{"formula": "Hf3ZrTa2Nb2Ge4", "sg": "C2", "xc": "DFT-HSE06", "volume [Å³ per atom]": 18.3}
{"formula": "monoclinic Ca-In-Bi compound CaIn4Bi2", "sg": "C2/m", "xc": "HSEsol+SOC", "volume [Å³ per atom]": 27.5}
{"formula": "CsRbS2", "sg": "Imm2", "xc": "DFT-r2SCAN", "volume [Å³ per atom]": 40.5}
{"formula": "tetragonal IrPtNi2Si2 (iridium platinum nickel silicide)", "sg": "P4mm", "xc": "DFT (LDA)", "volume [Å³ per atom]": 12.1}
{"formula": "tetragonal Rb2HfCl4Br2", "sg": "I4/mmm", "xc": "DFT (LDA)", "volume [Å³ per atom]": 27.4}
{"formula": "rhombohedral ZnAlPTe", "sg": "R3m", "xc": "OFR2", "volume [Å³ per atom]": 23.7}
{"formula": "Ca4BiTe2Br", "sg": "I4/mmm", "case": "at 1 GPa", "xc": "DFT-HSE06", "volume [Å³ per atom]": 31.5}
{"formula": "HfMoS3Te", "sg": "P3m1", "case": "at 4 GPa", "xc": "r2SCAN+rVV10", "volume [Å³ per atom]": 19.9}
{"formula": "cubic Sr3InO (strontium indium oxide)", "sg": "Pm-3m", "xc": "DFT-PBEsol", "volume [Å³ per atom]": 27.3}
{"formula": "Sr2GeO4", "sg": "I4/mmm", "case": "+0.5% biaxial strain in the (001) plane", "xc": "DFT-r2SCAN", "volume [Å³ per atom]": 13.1}
{"formula": "SrCaSb2O4Cl2", "sg": "Amm2", "xc": "DFT-r2SCAN", "volume [Å³ per atom]": 18.1}
{"formula": "orthorhombic NaBiHf2O6 (sodium bismuth hafnium oxide)", "sg": "Imm2", "case": "+2% strain applied along the [001] axis", "xc": "MACE-MPA-0 (machine-learned potential)", "volume [Å³ per atom]": 13.6}
{"formula": "hexagonal NbMoRuC (niobium molybdenum ruthenium carbide)", "sg": "P-6m2", "xc": "r2SCAN+SOC", "volume [Å³ per atom]": 13.3}
{"formula": "tetragonal Pt-Cu-Al compound Pt2CuAl", "sg": "P4/mmm", "xc": "DFT-PBEsol", "volume [Å³ per atom]": 13.6}
{"formula": "MgScTi", "sg": "I4mm", "xc": "HSEsol", "volume [Å³ per atom]": 20.7}
{"formula": "cubic Ra2ZnSeO6", "sg": "Fm-3m", "xc": "DFT-r2SCAN", "volume [Å³ per atom]": 13.4}
{"formula": "tetragonal Y-Ru-In compound Y4Ru3In", "sg": "P4/mmm", "xc": "DFT-PBEsol", "volume [Å³ per atom]": 20.5}
{"formula": "tetragonal Sc-Rh-Pt compound ScRhPt2", "sg": "P4/mmm", "case": "+1% strain applied along the [100] axis", "xc": "DFT-PBEsol", "volume [Å³ per atom]": 15.1}
{"formula": "triclinic GePb2Si2C4Sn", "sg": "P1", "case": "+1% strain applied along the [001] axis", "xc": "DFT-r2SCAN", "volume [Å³ per atom]": 16.3}
{"formula": "rhombohedral YMg2SbO6", "sg": "R3", "xc": "DFT-PBEsol", "volume [Å³ per atom]": 11.7}
{"formula": "tetragonal BeSe (beryllium selenide)", "sg": "P42/mnm", "case": "-2% strain applied along the [001] axis", "xc": "DFT-HSE06", "volume [Å³ per atom]": 17.7}
{"formula": "tetragonal Ti2PdPtGe2 (titanium palladium platinum germanide)", "sg": "P-4m2", "xc": "DFT-HSE06", "volume [Å³ per atom]": 17.2}
{"formula": "cubic Rb2PbZnF6 (rubidium lead zinc fluoride)", "sg": "Fm-3m", "case": "pressure: 2.5 GPa", "xc": "r2SCAN+rVV10", "volume [Å³ per atom]": 16.5}
{"formula": "monoclinic SrAl2O4 (strontium aluminum oxide)", "sg": "P21/m", "xc": "AM05", "volume [Å³ per atom]": 11.1, "observed": "SrAl2O4 (P21): volume 13.71 Å³/atom (diffraction)"}